Computed values

When RbCrSe2 (space group No. 119) is calculated with hybrid DFT (HSE06), the lowest optical phonon at the zone centre (negative if imaginary) is 65.34 cm⁻¹.
When Al4SbAs3 (space group P21) is calculated with DFT-LDA (remark: doubtful: it includes the strain energy of another functional's geometry), the energy of formation is -0.28 eV/atom.
We ran DFT (PBEsol) on Sr2BiNbO6 (space group R-3) (remark: without LO-TO splitting) and found that its top optical phonon is 731 cm-1.
When α-tungsten diphosphide (-1.5% (100) biaxial strain) is calculated with hybrid DFT (HSE06), the density of states within about 0.2 eV of the Fermi level is 0.167 states/eV per atom, the energy relative to the unstrained cell is 8.980 meV/atom and the mean in-plane stress, positive in tension is -6.837 GPa.
We ran DSH on GaAl3N4 (space group No. 156) (ε = +1.5% along [0001], all other strain components zero) and found that its computed smallest direct gap is 5.164 eV. Measurements on Al0.75Ga0.25N (alloy, wurtzite, P63mc) find a band gap of 5.25 eV (film, 300 K, deep-UV photoluminescence).
When BaSrMgMoO6 (space group No. 216) is calculated with PET-MAD-S 1.6 (machine-learned potential), the longitudinal speed of sound in a polycrystal is 6.529 km/s, the transverse speed of sound in a polycrystal is 3.828 km/s and the elastic Debye temperature is 540.0 K.
We ran DFT (PBEsol) on NaMgBi (space group No. 216) and found that its volume is 29.4 Å³/atom.
We ran MACE-MPA-0 (machine-learned potential) on CdZn3S3Te (space group No. 156) (at 2 GPa) and found that its lowest optical phonon at the zone centre (negative if imaginary) is 32.38 cm⁻¹.
When KNaCu2Se2 (space group No. 164) (-3% (0001) biaxial strain) is calculated with mTASK, the computed smallest direct gap is 1.726 eV.
We ran r²SCAN+rVV10 on V3MoSe2Te6 (space group P3m1) (on the lattice of W3MoSe2Te6) and found that its net moment is 0.26 μB/atom.
We ran hybrid DFT (HSE06) on BeMg2ZnTe4 (space group P-42m) and found that its hole mass (harmonic mean over directions) is 0.367 m_e, its shear modulus (Hill average) is 19.94 GPa, its Young's modulus (Hill average) is 52.05 GPa, its highest zone-centre vibration of the computed cell is 411.0 cm⁻¹, its energy of mixing from BeZn3Te4 and BeMg3Te4 in the P-43m structure is 9.208 meV/atom and its Poisson's ratio (Hill average) is 0.305.
When Sr2HfSe4 (space group No. 139) is calculated with WC, the energy of formation is -1.62 eV/atom.
When KNa3Cu2As2 (space group No. 6) is calculated with r²SCAN+D3(BJ), the energy of formation is -0.44 eV/atom.
When Al5P2AsN2 (space group No. 119) (at 3 GPa) is calculated with DFT (PBEsol) (remark: doubtful: two programs disagree under PBEsol), the birefringence (extraordinary less ordinary index) is 0.068.
We ran DFT (r2SCAN) on K4Ca4Bi3As (space group I4mm) and found that its volume is 39.1 Å³/atom.
We ran DFT (r2SCAN) on InAl3P2SbAs (space group Amm2) (at 6 GPa) and found that its lattice constant a is 3.978 Å, its lattice constant b is 8.059 Å, its lattice constant c is 11.31 Å, its density is 4.161 g/cm³, its mean distance to the nearest neighbour is 2.409 Å and its shortest distance from In to its first shell of neighbours is 2.478 Å.
When NaCd2AlS4 (space group I-42m) (on the lattice of AgCd2AlS4) is calculated with DFT (r2SCAN), the static permittivity is 7.3.
When IrAgCu2 (space group P4/mmm) (at 2.5 GPa) is calculated with DFT-LDA, the volume is 12.9 Å³/atom.
We ran hybrid DFT (HSE06) on Ba4N2HCl (space group No. 166) and found that its energy of formation is -0.96 eV/atom.
We ran DFT (r2SCAN) on moncheite (platinum ditelluride) (ε = +1% along [11-20], all other strain components zero) and found that its mean distance to the nearest neighbour is 2.707 Å, its shortest distance from Pt to its first shell of neighbours is 2.707 Å and its longest distance from Pt to its first shell of neighbours is 2.715 Å.
We ran hybrid DFT (HSE06) on GeCl2 (space group P212121) and found that its computed smallest direct gap is 3.401 eV.
We ran M08-SO on chalcopyrite zinc tin diarsenide (uniaxially strained by -1.6% along [001]) and found that its computed smallest direct gap is 1.897 eV. In the lab, unstrained ZnSnAs2 (chalcopyrite, I-42d) shows a band gap of 0.73 eV (at Γ).
When Cs2TeCl4IBr (space group No. 107) is calculated with hybrid DFT (HSE06), the computed band gap is 2.60 eV.
When Lu3GaO6 (space group No. 36) (at 12 GPa) is calculated with CHGNet 0.3.0+D3(BJ) (machine-learned potential), the volume is 11.6 Å³/atom.